DFT results

1. FeTiO3 (C2/c): r2SCAN+U site magnetic moment (max.) 3.35 Bohr magnetons, magnetic polarization J 0.00 T, ferromagnetic stabilization energy relative to the lowest competing magnetic order -7 meV per magnetic atom [experiment: FeTiO3 (ilmenite, R-3): ordered moment = 4 μB (for Fe)]
2. CsAuBrCl2 (I4/mcm): DFT-HSE06 calculated electronic band gap 0.00 eV
3. lanthanum iron germanide (LaFe<sub>3</sub>Ge) (No. 8): DFT-r2SCAN atomic volume 17.9 Å3/atom
4. cesium gold arsenide (CsAuAs) (No. 64): DFT-HSE06 calculated electronic band gap 1.09 eV
5. HgGaCl4 (P-1): rev-vdW-DF2 E<sub>form</sub> -1.05 eV per atom
6. zinc platinum oxide (Zn<sub>2</sub>PtO<sub>4</sub>) (No. 74): DFT-PBE calculated electronic band gap 0.64 eV
7. USbSe (P4/nmm): r2SCAN+rVV10 E<sub>form</sub> -1.19 eV per atom
8. RbTiF4 (Cmcm): r2SCAN+U atomic volume 17.0 Å3/atom
9. ordered Zr<sub>0.5</sub>Ti<sub>0.5</sub>B<sub>2</sub> (No. 71): DFT-r2SCAN net spin moment 0.00 μ_B/atom
10. gold thallium sulfide (AuTl<sub>5</sub>S<sub>2</sub>) (No. 140): DFT-r2SCAN net spin moment 0.00 μ_B/atom
11. HIrO<sub>2</sub> (No. 31): DFT-r2SCAN calculated density 11.07 g/cm³, signed distance to the hull of all other phases (positive above) 114 meV per atom, E<sub>coh</sub> per atom 4.60 eV per atom
12. BaI<sub>4</sub>O<sub>12</sub>Pd (No. 1): DFT-r2SCAN calculated electronic band gap 2.35 eV [experiment: band gap = 1.97 eV (UV-vis diffuse reflectance)]
13. SrLa2MnS5 (I4/mcm): DFT-r2SCAN calculated density 4.46 g/cm³, E<sub>coh</sub> per atom 5.22 eV per atom
14. Ca<sub>3</sub>Cl<sub>2</sub>Cu<sub>2</sub>O<sub>4</sub> (No. 139): DFT-HSE06 E<sub>g</sub>^HSE06 2.71 eV [experiment: band gap = 1.4 eV (single crystal, 77 K, scanning tunnelling spectroscopy)]
15. TbRhSn2 (Cmcm): DFT-PBE atomic volume 22.2 Å3/atom
16. rubidium gold bromide (RbAuBr<sub>2</sub>) (No. 140): DFT-r2SCAN net spin moment 0.00 μ_B/atom